Computed values

Formula; Space group; System; Theory; Maximum site-projected spin moment [μ_B]; experiment
Cd1 F6 Ni1 Rb1; Imma; -; DFT-r2SCAN; 0.900; -
Co1 Te2 Zn1; Pmmm; in the unit cell of ZnMnTe₂; DFT-PBEsol; 1.677; -
Al1 Li4 Mn3 O8; C2; -; DFT-r2SCAN; 3.730; -
CaLa2FeO6; R-3; +1% uniaxial strain along [0001], other dimensions held; PBE+U; 3.738; -
CaCoSi₂O₆ pyroxene; -; under uniaxial strain of +2% in the [010] direction, other dimensions fixed; PBEsol+U; 2.663; CaCoSi2O6 (C2/c): ordered moment 3.3 μB (for Co, give or take 0.15, by neutron diffraction, on a powder)
Fe1 O4 Ti1 Zn1; P4₁22; -; DFT-r2SCAN; 3.610; -
O9 Sr4 V2; P6₃/m; -; DFT-r2SCAN; 0.000; -
Mn2SeSO8; Amm2; spins ferromagnetic; DFT-r2SCAN; 4.579; -